First-principles data

At the HSE06 hybrid DFT level, a (101) film of MgTi2Ir2 (about 11 Å thick (on the ordered crystal's own axes), with Co for the outermost Ir) shows a work function of 3.70 eV.
According to HSE06 hybrid DFT, Cu4Zn2Sn2CSe7 [Cm] (middle pair) has a calculated widest gap near the Fermi level of 0.335 eV and a calculated gap between filled and empty levels of 0.000 eV.
According to r2SCAN meta-GGA, Ba2Ti2O5 [P4/mmm] has a volume of 14.3 Å³ per atom.
According to r²SCAN+D3(BJ), NbMn2S6 [C2/m] has a lattice constant a of 12.99 Å, a lattice constant b of 3.347 Å, a lattice constant c of 8.045 Å, a density of 3.951 g/cm³, a mean distance to the nearest neighbour of 2.346 Å and a β of the conventional cell of 108.2 °.
According to vdW-DF-cx, Mg3Ta2TiOs6 [Cmmm] has a density of states within about 0.4 eV of the Fermi level of 0.742 states/eV per atom.
At the DD-PBE0 level, SrY2O4 [Cmcm] shows a calculated band gap of 5.34 eV. In the lab, SrY2O4 (Pnma) shows a band gap of 6.1 eV (vacuum-ultraviolet reflectance).
At the TM level, Pd substituting for Cu (next to 6 Al and 6 Cu) in Ag2Cu2Al3 [R3m] (1 in 8) shows a density of states within about 0.4 eV of the Fermi level of 0.294 states/eV per atom.
At the DFT (PBEsol) level, a (010)-oriented ordered CdSe0.5Te0.5 surface [Pmc2_1] (7.7 Å slab) shows an electron affinity of 4.25 eV.
According to HSE06 hybrid DFT, Se-site Bi in Zn3S2Se [P3m1] (substituted fraction x = 1/4) (remark: doubtful) has a calculated widest gap near the Fermi level of 0.892 eV, a net spin moment of the cell of 0.000 μB and a largest spin moment on one atom of 0.000 μB.
According to r²SCAN+D3(BJ), Lu substituting for Hf in HfSe3 [P21/m] (1 in 8) has a lattice constant a of 5.408 Å, a lattice constant b of 3.723 Å, a lattice constant c of 9.526 Å and a mean distance from the doped site to its 8 nearest neighbours of 2.851 Å.
According to DFT (PBEsol), a (100)-oriented YNbSi surface [P4/nmm] (11.9 Å slab) has a work function of 3.63 eV.
At the BLYP level, a (11-20)-oriented Ru2CoNi2Al3 surface [R3m] (8.2 Å slab) shows a net moment of 0.32 μB per atom.